{"formula": "Ba₂ZrSnO₆", "sg": "Fm3̄m", "xc": "PBE", "bulk modulus K [GPa]": 139}
{"formula": "cadmium dichloride", "sg": "R3̄m", "case": "2D sheet, 3 ML", "expt.": "bulk CdCl2 (R-3m): band gap 6.4 eV (single crystal, near-normal-incidence reflectance)", "xc": "PBE+D3(BJ)", "calculated energy gap [eV]": 3.7}
{"formula": "rock-salt sodium fluoride", "sg": "Fm3̄m", "case": "Cd_Na center, 1/16 substitution", "xc": "PBE", "energy of substitution [eV]": 3.7}
{"formula": "FeMoSi2", "sg": "P21", "case": "(100) surface, 9.3 Å film", "xc": "PET-OMat-S (machine-learned potential)", "surface energy [J/m2]": 2.6}
{"formula": "ordered ZnS₀.₄Te₀.₆(112̄0)", "sg": "R3m", "case": "6.1 Å thick film", "xc": "LDA", "ionization energy [eV]": 5.6}
{"formula": "AgCrTe₂(112̄0)", "sg": "P3̄m1", "case": "8.3 Å thick film", "xc": "HSE06", "largest single-site spin moment (m_max) [Bohr magnetons]": 3.643}
{"formula": "ScInGaAlS₆", "sg": "Cm", "xc": "revPBE", "remark": "doubtful: it includes the strain energy of another functional's geometry", "ΔE_mix vs. Cm In₂GaAlS₆ and Cm Sc₂GaAlS₆ [meV/atom]": -16.41}
{"formula": "Ti4CN3", "sg": "P-3m1", "case": "neutral C vacancy, 32-atom cell, from the pure elements", "xc": "RPBE", "remark": "doubtful: it includes the strain energy of another functional's geometry", "E_f [eV]": 1.6}